{"formula": "sodium copper vanadium nitride (NaCuVN2)", "sg": "#115", "xc": "PET-OMat-S (machine-learned potential)", "shear modulus (Hill average) [GPa]": 33.22, "Young's modulus (Hill average) [GPa]": 87.23, "elastic constant C11 [GPa]": 172.8, "elastic constant C12 [GPa]": 94.76, "elastic constant C13 [GPa]": 28.62, "elastic constant C33 [GPa]": 102.5}
{"formula": "scandium copper gallium oxide (ScCu2GaO4)", "sg": "#149", "case": "+3% biaxial strain in the (0001) plane, other dimensions held", "xc": "PBEsol", "mean distance to the nearest neighbour [Å]": 1.907, "shortest distance from O to its first shell of neighbours [Å]": 1.843, "longest distance from O to its first shell of neighbours [Å]": 2.159}
{"formula": "SiC", "sg": "#156", "case": "+1.5% biaxial strain in the (10-10) plane", "xc": "r2SCAN", "calculated band gap [eV]": 1.92, "experiment": "unstrained SiC (4H polytype, P63mc): band gap = 3.26 eV"}
{"formula": "vanadium iron cobalt germanide (VFeCoGe)", "sg": "#216", "case": "-1.5% uniaxial strain along [111]", "xc": "PBE", "lattice constant a [Å]": 5.749, "density [g/cm³]": 8.335, "mean distance to the nearest neighbour [Å]": 2.449, "shortest distance from Ge to its first shell of neighbours [Å]": 2.455, "longest distance from Ge to its first shell of neighbours [Å]": 2.501, "mean transverse strain [%]": 0.428}
{"formula": "tantalum tungsten carbide (TaWC)", "sg": "#156", "case": "on the lattice of TaNbC", "xc": "r2SCAN", "density of states within about 0.2 eV of the Fermi level [states/eV per atom]": 0.359, "mean Fermi velocity [10⁵ m/s]": 6.520}
{"formula": "Sr2MnVO6", "sg": "P4/mmm", "xc": "PET-OMat-S (machine-learned potential)", "lowest optical phonon at the zone centre (negative if imaginary) [cm⁻¹]": -292.2}
{"formula": "Ti2SeTe3", "sg": "P21/m", "case": "on the lattice of Mo2SeTe3", "xc": "r2SCAN", "density of states within about 0.4 eV of the Fermi level [states/eV per atom]": 0.463}
{"formula": "MgLaScO4", "sg": "I4mm", "case": "at 4 GPa", "xc": "GW (G₀W₀@PBE)", "calculated smallest direct gap [eV]": 4.562}
{"formula": "strontium lead hafnium oxide (SrPbHf2O6)", "sg": "#123", "xc": "PBEsol", "calculated band gap [eV]": 3.21}
{"formula": "cesium zinc bromide (Cs2ZnBr4)", "sg": "#62", "case": "+1.5% uniaxial strain along [010]", "xc": "HSE06@PBE", "calculated band gap [eV]": 5.11}
{"formula": "iron cobalt oxide (FeCoO2)", "sg": "#156", "xc": "PBE", "remark": "doubtful: it includes the strain energy of another functional's geometry", "formation energy [eV/atom]": -0.68}
{"formula": "aluminum gallium phosphide (AlGa3P4)", "sg": "#215", "case": "+3% biaxial strain in the (001) plane, other dimensions held", "xc": "PBEsol", "energy relative to the unstrained cell [meV/atom]": 20.07, "mean in-plane stress, positive in tension [GPa]": 5.128}
{"formula": "VOBr", "case": "two-dimensional structure, +1% uniaxial strain along a shortest lattice vector", "xc": "PBE", "lattice constant a [Å]": 3.476, "lattice constant b [Å]": 3.781, "mean distance to the nearest neighbour [Å]": 2.150, "height between the outermost atoms [Å]": 5.432, "shortest distance from V to its first shell of neighbours [Å]": 1.961, "longest distance from V to its first shell of neighbours [Å]": 2.137}
{"formula": "fcc Ni", "xc": "PBE", "density of states within about 0.2 eV of the Fermi level [states/eV per atom]": 1.608, "mean Fermi velocity [10⁵ m/s]": 2.921, "spin polarisation near the Fermi level [%]": -78.95, "largest spin moment on one atom [μB]": 0.644, "shear modulus (Hill average) [GPa]": 93.23, "Young's modulus (Hill average) [GPa]": 240.8, "experiment": "ordered moment = 0.6 μB (fcc, for Ni, 0 K, neutron diffraction), shear modulus = 76 GPa (electroformed), Young's modulus = 200 GPa (fcc, 298 K)"}
{"formula": "SnWS4", "sg": "P2/m", "case": "at 3 GPa", "xc": "r²SCAN+rVV10", "density of states within about 0.2 eV of the Fermi level [states/eV per atom]": 0.276}
{"formula": "tetragonal BiOBr", "sg": "#129", "case": "-0.75% uniaxial strain along [100]", "xc": "rev-vdW-DF2", "mean electron effective mass [m_e]": 0.40}